First-principles data

GGA-PBE predicts that rhombohedral ordered Si0.5Ge0.125Sn0.375 (R3m) (+1.6% biaxial strain in the (0001) plane) has a calculated band gap E_g of 0.00 eV.
HSE06@PBE predicts that orthorhombic Ga2Al2AsN3 (Fmm2) has a calculated band gap E_g of 1.37 eV.
vdW-DF-C09 gives rhombohedral MgSnS3 (R3m) (on the lattice of MnSnS3) a calculated band gap E_g of 0.00 eV.
GGA-PBEsol predicts that Ge2SiN4 (Cc) (-1.5% biaxial strain in the (010) plane) has a calculated band gap E_g of 2.62 eV.
GGA-PBEsol predicts that rhombohedral RhAl (rhodium aluminide) (R-3m) (on the lattice of CoAl) has a calculated band gap E_g of 0.00 eV.
HSE gives CuMnVF6 (P42nm) a calculated band gap E_g of 1.20 eV.
GGA-PBE predicts that orthorhombic Hf2ZrGeO8 (Pmm2) has a calculated band gap E_g of 1.02 eV.
RPBE gives L12-ordered Fe3Pt a calculated band gap E_g of 0.00 eV.
rVV10 predicts that SnGe3S2Se2 (Pm) has a calculated band gap E_g of 0.91 eV.
GGA-PBEsol gives WMoO6 (Pmm2) a calculated band gap E_g of 0.18 eV.
GGA-PBEsol predicts that monoclinic WO3 (P21/c) has a calculated band gap E_g of 1.33 eV. When it is measured, the band gap is 2.6 eV (bulk).
LDA predicts that rhombohedral Ca2AsF (R-3m) (at 10 GPa) has a calculated band gap E_g of 1.97 eV.
GGA-PBE gives orthorhombic SrTaNO2 (Pmc21) a calculated band gap E_g of 1.17 eV. In the lab, SrTaNO2 (I4/mcm) shows an optical gap of 2.1 eV (powder, diffuse reflectance onset).
HSE06@PBE gives monoclinic Sn2LaTaO6 (C2/m) a calculated band gap E_g of 2.42 eV.
HSE06@PBE predicts that WSSe (Cm) (+3% uniaxial strain along [010]) has a calculated band gap E_g of 1.30 eV. Experiment gives WSSe (P3m1) an optical gap of 1.9 eV (film, 1 layer, 0 K, photoluminescence).
HSEsol gives rhombohedral Mg2AsCl (R3m) (+1.5% uniaxial strain along [0001]) a calculated band gap E_g of 0.54 eV.